With HISS, we obtain for orthorhombic In2Co in #70 (ε_[001] = -0.75%, uniaxial) a volume per atom of 18 Å³ per atom. Experimentally, unstrained In2Co (Fddd) has a volume of 18.46 Å³/atom (diffraction).
With r²SCAN+D3(BJ), we obtain for monoclinic V3Te2Se4 in #8 (ε_[010] = +1%, uniaxial) a computed VBM–CBM gap of 0.0 eV.
Calculations on pyrite-type GeN2 in #205 (ε_[111] = -3%, uniaxial) with G0W0+BSE yield a binding energy E_bind of the lowest momentum-direct exciton of 0.328 eV, a 589 nm reflectivity of 19.00 % and an index of refraction at 589 nm of 2.545.
Calculations on trigonal WScLaO6 in #149 with PET-OMat-S (machine-learned potential) yield a stiffness matrix element C44 of 50.16 GPa, a Poisson's ratio ν_H in the Hill approximation of 0.323, a polycrystalline longitudinal sound velocity of 5.724 km/s, a transverse acoustic velocity v_T in polycrystalline form of 2.928 km/s and a θ_D from elastic constants of 402.4 K.
With LDA, we obtain for hexagonal Cu2Ge3 in #194 an electronic density of states near the Fermi level (within about 0.2 eV) of 0.389 states/eV per atom.
With PET-OMat-S (machine-learned potential), we obtain for TiAl3-type InPd3 in #139 (ε_[100] = +3%, uniaxial) an elastic strain energy of 4.268 meV per atom and a uniaxial stress σ (positive in tension) of 2.865 GPa.
With MACE-MPA-0 (machine-learned potential), we obtain for Ta2Ir5RuAl4 in I4/mmm a lowest ω_opt(Γ) (< 0 if imaginary) of 77.13 1/cm.
Calculations on rhombohedral Ti5Ta3 in #155 with MACE-MPA-0 (machine-learned potential) yield a lowest ω_opt(Γ) (< 0 if imaginary) of 60.81 1/cm.